Task: estimate the r2SCAN result for antiperovskite Co₃CuN.
Answer: N(E) within ~0.2 eV of E_F 0.382 states/eV per atom, spin polarisation in the vicinity of the Fermi level -57.88 %, Hill-averaged shear modulus G_H 99.50 GPa, E_VRH 258.2 GPa, elastic constant C11 409.8 GPa and elastic constant C12 113.9 GPa

Task: estimate the r2SCAN result for Li2MoS4 [Fd-3m].
Answer: E_f -0.9 eV atom⁻¹

Task: estimate the r2SCAN result for Si₂N₂O (disilicon dinitride oxide) [Cmc2₁] ([100]–[010] shear strain: +3.6%).
Answer: computed energy band gap 5.6 eV

Q: What does r2SCAN give for zinc-blende mercury selenide [F-43m]?
A: The Hill-averaged shear modulus G_H is 13.72 GPa, the E_VRH is 37.72 GPa, the elastic constant C11 is 59.50 GPa, the elastic constant C12 is 45.29 GPa, the elastic constant C44 is 21.29 GPa and the Poisson's ratio ν_H in the Hill approximation is 0.374.
When it is measured, the shear modulus is 14.8 GPa (isotropic average of measured elastic constants), the C11 is 61 GPa (300 K), the C12 is 51.9 GPa, the C44 is 23.07 GPa (0 K, 10 MHz ultrasonic pulse-echo) and the Poisson's ratio is 0.361 (isotropic average of measured elastic constants).

Q: What does r2SCAN give for Nb₆MoRu [I4/mmm] ([110]–[001] shear strain: +2.4%)?
A: The mean nearest-neighbour (NN) spacing is 2.767 Å, the shortest Mo–X distance (X in the first shell) is 2.757 Å and the longest center-to-vertex distance in the Mo coordination polyhedron is 2.802 Å.

Q: What does r²SCAN-L give for rock-salt indium phosphide (biaxially strained by -1.5% in the (001) plane)?
A: The N(E) within ~0.2 eV of E_F is 0.527 states/eV per atom, the mean Fermi speed is 6.523 10⁵ m/s, the strain energy per atom is 5.388 meV atom⁻¹ and the average in-plane stress (tensile positive) is -2.843 GPa.

Q: What does LDA give for Rb₃NbO₄ [I-42m]?
A: The cell volume per atom is 23 A^3/atom.

Task: estimate the rVV10 result for CuFePb [P4/nmm].
Answer: N(E) within ~0.2 eV of E_F 0.634 states/eV per atom, spin polarisation in the vicinity of the Fermi level -32.07 %, Hill-averaged shear modulus G_H 27.42 GPa, E_VRH 72.69 GPa, elastic constant C11 108.6 GPa and elastic constant C12 85.16 GPa

Q: What does r²SCAN+rVV10 give for Ge₃SiC₄ [P-6m2]?
A: The harmonic average of the effective mass of holes over crystal directions is 0.654 m₀.

Task: estimate the PBEsol result for Y₂TaCo₂ [Immm] (biaxially strained by -3% in the (001) plane).
Answer: cell volume per atom 18 A^3/atom

Q: What does HSE06 give for Au₂CuIn [I-4m2] (remark: doubtful: it includes the strain energy of another functional's geometry)?
A: The E_f is -0.2 eV atom⁻¹.

Q: What does r²SCAN+rVV10 give for HfTiS₂Se₂ [Cm] (remark: doubtful: the gap is so narrow that the bands may be inverted)?
A: The electron effective mass is 0.49 m₀.

Task: estimate the r2SCAN result for NiAg₅In₄ [C2/m] (+2.4% biaxial (001) strain at constant perpendicular cell length) (remark: doubtful).
Answer: strain energy per atom 10.76 meV atom⁻¹

Task: estimate the HSE06 result for Ti₅Rh₃ [Im-3m].
Answer: computed energy band gap 0.0 eV

Task: estimate the PET-OMat-S+D3(BJ) (machine-learned potential) result for C₁₇H₂₂B₁₀ [P-1] (at 1 GPa).
Answer: cell volume per atom 9 A^3/atom
As measured, C17H22B10 (P-1) at ambient pressure has a volume of 9.63 Å³/atom (293 K, diffraction).

Q: What does PBEsol+SOC give for Mn₂Ni₄SiGe [P4/mmm]?
A: The magnetization M is 0.9 Bohr magnetons per atom.

Q: What does r2SCAN give for β-MoSi2 [P6222] (-0.5% uniaxial strain along [11-20])?
A: The median of the energy distribution of optical transitions is 3.324 eV, the strain energy per atom is 0.440 meV atom⁻¹ and the stress along the uniaxial loading direction (positive for tension) is -2.019 GPa.

Task: estimate the HSE06 result for EuAg [Pnma].
Answer: B_0 28 GPa

Q: What does WC give for α-beryllium oxide?
A: The cell volume per atom is 7 A^3/atom.
As measured, BeO (P63mc) has a volume of 6.90 Å³/atom (diffraction).

Task: estimate the r2SCAN result for Sr₄PbTe₅ [I4/mmm].
Answer: cell volume per atom 37 A^3/atom

Q: What does HSE06 give for chalcopyrite copper gallium telluride [I-42d] (under uniaxial strain of +0.5% in the [110] direction)?
A: The computed lowest direct bandgap is 1.310 eV, the harmonic average of the effective mass of holes over crystal directions is 0.215 m₀, the strain energy per atom is 0.151 meV atom⁻¹ and the stress along the uniaxial loading direction (positive for tension) is 0.350 GPa.
In the lab, CuGaTe2 (I-42d) shows a hole mass of 0.65 m_e (powder, doped, 300 K, density-of-states mass from measured Seebeck and Hall data). In the lab, unstrained CuGaTe2 (chalcopyrite, I-42d) shows a band gap of 1.24 eV.

Task: estimate the BLYP result for HgAl8 [I4/mmm] (remark: doubtful).
Answer: N(E) within ~0.2 eV of E_F 0.319 states/eV per atom

Task: estimate the HSE06 result for RbBaCl₃ [R-3] (cell parameters taken from RbPbCl₃).
Answer: electron effective mass 0.46 m₀

Task: estimate the PBEsol result for Mo3Cr5 [P4/mmm].
Answer: N(E) within ~0.2 eV of E_F 0.677 states/eV per atom

Q: What does MS2 give for ZnTaNi2 [P4/mmm]?
A: The N(E) within ~0.2 eV of E_F is 0.602 states/eV per atom.

Task: estimate the r²SCAN0 result for Ga₄AlBAs₆ [P3m1] (biaxially strained by +1% in the (11-20) plane).
Answer: computed energy band gap 1.5 eV

Task: estimate the mBEEF result for LaPtGaSi [Cmcm].
Answer: cell volume per atom 20 A^3/atom

Task: estimate the LDA result for IrPt₂Cu₃ [Pmmm] (cell parameters taken from CoPt₂Cu₃).
Answer: N(E) within ~0.2 eV of E_F 0.703 states/eV per atom

Q: What does r2SCAN give for Co6Sn5Al [Cmmm]?
A: The magnetization M is 0.4 Bohr magnetons per atom.

Task: estimate the LAK result for CuAl2-type iron digermanide.
Answer: magnetization M 0.7 Bohr magnetons per atom

Q: What does r²SCAN+SOC give for ThCr2Si2-type SmCo₂P₂ (under uniaxial strain of +1.6% in the [001] direction) (remark: doubtful: the cells may be in different spin or electronic states, so their differences needn't come from the stated change)?
A: The N(E) within ~0.2 eV of E_F is 1.007 states/eV per atom, the highest spin moment of any atom is 5.206 Bohr magnetons and the maximum absolute local orbital moment is 0.734 Bohr magnetons.

Q: What does PBEsol give for Pt₂NiAg₃ [C2/m]?
A: The N(E) within ~0.2 eV of E_F is 0.616 states/eV per atom, the Hill-averaged shear modulus G_H is 58.91 GPa, the E_VRH is 159.9 GPa, the Poisson's ratio ν_H in the Hill approximation is 0.357, the polycrystalline P-wave velocity is 4.299 km/s and the transverse wave speed c_T in a polycrystalline solid is 2.027 km/s.